First-principles data

| crystal | space group | system | method | remark | result | measured |
|---|---|---|---|---|---|---|
| SnSi3 | R3m | -1.6% biaxial strain in the (0001) plane | r2SCAN | - | calculated smallest direct gap 0.820 eV | - |
| Sr₂HgO₃ (strontium mercury oxide) | R3̄m | - | r²SCAN0 | - | calculated smallest direct gap 4.819 eV | - |
| ordered In₀.₂Ga₀.₄Al₀.₄As | I4̄m2 | -1.5% strain applied along the [110] axis | HSE06 | - | calculated smallest direct gap 1.408 eV; energy relative to the unstrained cell 1.272 meV/atom; uniaxial stress, positive in tension -1.114 GPa | - |
| CTe2 | Ibam | - | rVV10 | doubtful: the gap is so narrow that the bands may be crossed or inverted | calculated smallest direct gap 0.051 eV | - |
| AlBN₂ | Pmn2₁ | (100)-plane biaxial strain: +2% | LDA | - | calculated smallest direct gap 4.625 eV | - |
| monoclinic fergusonite NbLuO₄ | - | - | rSCAN | - | calculated smallest direct gap 4.144 eV | - |
| RbLiBr2 | Immm | - | DD-r²SCANH | - | calculated smallest direct gap 7.308 eV | - |
| alpha-GaCuO₂ | - | - | LDA+U | - | calculated smallest direct gap 2.376 eV | GaCuO2 (Pna21): band gap = 1.47 eV (powder, diffuse reflectance absorption edge) |
| ZnBaOSe | Cmcm | using the BaZnOS cell parameters | HSE06 | - | calculated smallest direct gap 3.311 eV | - |
| ordered Na₀.₅Li₀.₅ZnI₃ | Cm | - | r²SCAN0 | - | calculated smallest direct gap 4.553 eV | - |
| TlAt | Fm-3m | - | PBEsol | - | calculated smallest direct gap 1.301 eV | - |
| BaO | P63/mmc | - | LMBJ | - | calculated smallest direct gap 4.145 eV | BaO (NaCl type, Fm-3m): smallest direct gap = 3.98 eV (single crystal, 2 K, direct gap at X point) |
| Rb2HOCl | P21/m | - | B1WC | - | calculated smallest direct gap 5.123 eV | - |
| RbLiWO₄ (rubidium lithium tungsten oxide) | I4̄ | using the CsLiWO₄ cell parameters | HSE06 | - | calculated smallest direct gap 6.054 eV | - |
| CaO₂ (calcium oxide) | Immm | (100)-plane biaxial strain: -2.25% | HSE06 | - | calculated smallest direct gap 4.700 eV | - |
| Li2BaSe2 | I4/mmm | on the lattice of Li2BaTe2 | PBEsol+D3(BJ) | - | calculated smallest direct gap 1.817 eV | - |
| NaHgInBr₆ (sodium mercury indium bromide) | P312 | - | r2SCAN | - | calculated smallest direct gap 2.516 eV | - |
| TlScS₂ (thallium scandium sulfide) | P6₃/mmc | - | revTPSS | - | calculated smallest direct gap 1.779 eV | - |
| ScB₃N₄ | P4̄m2 | - | mBEEF | - | calculated smallest direct gap 1.441 eV | - |
| Mg2Cd3S5 | R3m | +0.75% biaxial strain in the (0001) plane | HSE06 | - | calculated smallest direct gap 2.690 eV | - |
| CaLa₂TiO₆ (calcium lanthanum titanium oxide) | R3 | - | PBEsol | - | calculated smallest direct gap 3.563 eV | - |
| RbAlSe₂ (rubidium aluminum selenide) | I4/mcm | - | mTASK | - | calculated smallest direct gap 5.624 eV | - |
| ZnCd₃RbPAs₂ | Pmm2 | using the RbMg₃ZnPAs₂ cell parameters | r2SCAN | - | calculated smallest direct gap 0.560 eV | - |
| Al₃In₄P₄As₃ | R3m | - | WC | - | calculated smallest direct gap 0.655 eV | - |